Computed values

Q: What does r2SCAN meta-GGA give for Ca2Ir2GaSi (P4mm)?
A: The a-axis lattice constant is 4.199 Å and the lattice constant c is 6.932 Å.

Task: estimate the r2SCAN meta-GGA result for RuRhGa2 intermetallic (P4/mmm, #123).
Answer: a-axis lattice constant 4.227 Å and lattice constant c 3.011 Å

Task: estimate the r2SCAN meta-GGA result for Ge on the In site in indium gallium aluminum phosphide (InGaAl4P6) (P3m1, #156) (1 in every 4 substituted).
Answer: a-axis lattice constant 3.905 Å, lattice constant c 19.15 Å, average bond length at the dopant site (4 nearest neighbors) 2.364 Å and change in cell volume per atom -1.148 %

Task: estimate the r2SCAN meta-GGA result for La8AuZn2 intermetallic (P-1, #2).
Answer: a-axis lattice constant 5.348 Å, cell length b 6.955 Å and lattice constant c 9.797 Å

Q: What does rVV10 give for Sr on the In site in InSiTe3 (P-31m, #162) (1 in every 6 substituted)?
A: The a-axis lattice constant is 7.238 Å, the lattice constant c is 7.279 Å, the average bond length at the dopant site (6 nearest neighbors) is 3.260 Å and the change in cell volume per atom is 2.161 %.

Task: estimate the r2SCAN meta-GGA result for Co substituting for Cu (site 2 of 2) in BaCu3O4 (Cmmm) (1 in 12).
Answer: a-axis lattice constant 5.514 Å, cell length b 11.00 Å, lattice constant c 3.947 Å, average bond length at the dopant site (4 nearest neighbors) 1.911 Å and change in cell volume per atom 0.116 %

Task: estimate the r2SCAN meta-GGA result for P on the Si site (site 1 of 5) in Ti3Si5C8 (P3m1, #156) (x_P = 20%).
Answer: a-axis lattice constant 3.154 Å, lattice constant c 20.93 Å, average bond length at the dopant site (4 nearest neighbors) 1.882 Å and change in cell volume per atom -0.819 %

Q: What does r2SCAN meta-GGA give for zirconium selenide (Zr2Se) (P6_3/mmc, #194)?
A: The a-axis lattice constant is 3.510 Å, the lattice constant c is 12.34 Å, the ρ is 6.596 g/cc, the average nearest-neighbour interatomic distance is 2.774 Å and the minimum distance between any two atoms is 2.774 Å.

Q: What does HSE06 hybrid DFT give for lead titanium oxide (Pb2Ti3O8) (P-1, #2)?
A: The a-axis lattice constant is 5.130 Å, the cell length b is 5.976 Å and the lattice constant c is 7.057 Å.

Task: estimate the HSE06 hybrid DFT result for MgCd2SSe2 (Imm2, #44).
Answer: a-axis lattice constant 4.232 Å, cell length b 12.73 Å and lattice constant c 5.969 Å

Q: What does DFT (PBEsol) give for Zn on the Ca site in calcium monoaluminate (CaAl2O4) (P2_1/m, #11) (1 in every 4 substituted)?
A: The a-axis lattice constant is 5.578 Å, the cell length b is 3.763 Å, the lattice constant c is 7.004 Å, the average bond length at the dopant site (7 nearest neighbors) is 2.449 Å and the change in cell volume per atom is -0.294 %.

Task: estimate the r2SCAN meta-GGA result for Ag on the Hf site in hafnium platinum silicide (HfPtSi) (Pnma, #62) (1 in every 8 substituted).
Answer: a-axis lattice constant 6.528 Å, cell length b 3.929 Å, lattice constant c 7.502 Å, average bond length at the dopant site (15 nearest neighbors) 3.036 Å and change in cell volume per atom 0.219 %

Task: estimate the r2SCAN meta-GGA result for C on the Ge site in GeSi11 (C222, #21) (1 in every 4 substituted).
Answer: a-axis lattice constant 5.407 Å, cell length b 16.22 Å, lattice constant c 5.409 Å, average bond length at the dopant site (4 nearest neighbors) 1.999 Å and change in cell volume per atom -2.842 %

Q: What does r2SCAN meta-GGA give for Sr3Cu2O5 (Immm)?
A: The a-axis lattice constant is 3.485 Å, the cell length b is 3.925 Å and the lattice constant c is 20.39 Å.

Q: What does r2SCAN meta-GGA give for Sn on the P site (site 2 of 2) in orthorhombic cadmium diphosphide (1 in every 16 substituted)?
A: The a-axis lattice constant is 10.05 Å, the cell length b is 5.468 Å, the lattice constant c is 5.269 Å, the average bond length at the dopant site (2 nearest neighbors) is 2.496 Å and the change in cell volume per atom is 3.164 %.

Q: What does r2SCAN meta-GGA give for Cl on the Te site (3-fold site) in molybdenum telluride (Mo3Te4) (R-3, #148) (1 in every 16 substituted)?
A: The a-axis lattice constant is 10.36 Å, the lattice constant c is 11.89 Å, the average bond length at the dopant site (3 nearest neighbors) is 2.498 Å and the change in cell volume per atom is -0.780 %.

Q: What does r2SCAN meta-GGA give for Ti substituting for In (11-fold site) in Pd2In3 (P-3m1) (16.7% Ti)?
A: The a-axis lattice constant is 4.525 Å, the lattice constant c is 5.505 Å, the average bond length at the dopant site (11 nearest neighbors) is 2.936 Å and the change in cell volume per atom is -2.273 %.

Task: estimate the r2SCAN meta-GGA result for Ru on the Fe site in FePd6In intermetallic (P4/mmm, #123) (1 in every 4 substituted).
Answer: a-axis lattice constant 3.946 Å, lattice constant c 7.828 Å, average bond length at the dopant site (12 nearest neighbors) 2.751 Å and change in cell volume per atom 0.371 %

Task: estimate the r2SCAN meta-GGA result for Sb on the vanadium site in alpha-Sr2VO4 (1 in every 5 substituted).
Answer: a-axis lattice constant 3.854 Å, lattice constant c 12.68 Å, average bond length at the dopant site (6 nearest neighbors) 1.962 Å and change in cell volume per atom 2.936 %

Task: estimate the r2SCAN meta-GGA result for Mo substituting for Zr in Al4Zr2C5 (R-3m) (1 in 6).
Answer: a-axis lattice constant 3.322 Å, lattice constant c 40.91 Å, average bond length at the dopant site (6 nearest neighbors) 2.311 Å and change in cell volume per atom -1.508 %

Q: What does r2SCAN meta-GGA give for Sc on the Nb site in tantalum niobium silicide (Ta2NbSi2) (P4/mbm, #127) (1 in every 6 substituted)?
A: The a-axis lattice constant is 6.726 Å, the lattice constant c is 3.494 Å, the average bond length at the dopant site (4 nearest neighbors) is 2.656 Å and the change in cell volume per atom is 0.426 %.

Q: What does r2SCAN meta-GGA give for Zr on the Ti site (site 4 of 4) in hafnium titanium niobium nitride (HfTi4NbN6) (Pm, #6) (1 in every 8 substituted)?
A: The a-axis lattice constant is 5.343 Å, the cell length b is 3.080 Å, the lattice constant c is 7.512 Å, the average bond length at the dopant site (6 nearest neighbors) is 2.221 Å and the change in cell volume per atom is 2.133 %.

Task: estimate the DFT (PBEsol) result for ordered PbSn4Se2.5Te2.5 (P1, #1).
Answer: a-axis lattice constant 4.345 Å, cell length b 8.729 Å and lattice constant c 15.63 Å

Q: What does r2SCAN meta-GGA give for C49 hafnium disilicide?
A: The a-axis lattice constant is 3.656 Å, the cell length b is 14.59 Å and the lattice constant c is 3.642 Å.
Measurements on HfSi2 (Cmcm) find a = 3.677, b = 14.55, c = 3.649 Å (X-ray diffraction, on the paper's own axes).

Q: What does r2SCAN meta-GGA give for Au on the Co site (site 5 of 5) in Ru2Co5Cu5 intermetallic (P3m1, #156) (x_Au = 20%)?
A: The a-axis lattice constant is 2.615 Å, the lattice constant c is 25.11 Å, the average bond length at the dopant site (12 nearest neighbors) is 2.704 Å and the change in cell volume per atom is 5.970 %.

Q: What does DFT (PBEsol) give for Nb6Fe7 (R-3m)?
A: The a-axis lattice constant is 4.804 Å and the lattice constant c is 26.33 Å.

Q: What does r2SCAN meta-GGA give for Sn on the Sb site in ordered In0.75Al0.25P0.5Sb0.5 (Cmm2, #35) (1 in every 8 substituted)?
A: The a-axis lattice constant is 8.518 Å, the cell length b is 8.686 Å, the lattice constant c is 6.208 Å, the average bond length at the dopant site (4 nearest neighbors) is 2.731 Å and the change in cell volume per atom is 0.042 %.

Q: What does HSE06 hybrid DFT give for ordered Hg0.25Zn0.75S0.75Se0.25 (R3m, #160)?
A: The a-axis lattice constant is 3.965 Å, the lattice constant c is 39.06 Å, the ρ is 5.356 g/cc, the average nearest-neighbour interatomic distance is 2.376 Å and the minimum distance between any two atoms is 2.335 Å.

Task: estimate the r2SCAN meta-GGA result for As on the S site (site 2 of 3) in wurtz-stannite Ag2CdGeS4 (1 in every 16 substituted).
Answer: a-axis lattice constant 7.744 Å, cell length b 7.133 Å, lattice constant c 6.692 Å, average bond length at the dopant site (4 nearest neighbors) 2.539 Å and change in cell volume per atom 0.499 %

Q: What does r2SCAN meta-GGA give for Ti on the Zr site in ZrAu2Al intermetallic (Fm-3m, #225) (1 in every 8 substituted)?
A: The a-axis lattice constant is 6.586 Å, the average bond length at the dopant site (8 nearest neighbors) is 2.730 Å and the change in cell volume per atom is -1.096 %.

Task: estimate the r2SCAN meta-GGA result for SrPd2Al (P63/mmc).
Answer: a-axis lattice constant 4.347 Å, lattice constant c 10.79 Å, ρ 6.161 g/cc, average nearest-neighbour interatomic distance 2.741 Å and minimum distance between any two atoms 2.570 Å

Task: estimate the HSE06 hybrid DFT result for ordered CdSe0.8Te0.2 (I-4, #82).
Answer: a-axis lattice constant 9.842 Å, lattice constant c 6.229 Å, ρ 5.535 g/cc, average nearest-neighbour interatomic distance 2.678 Å and minimum distance between any two atoms 2.661 Å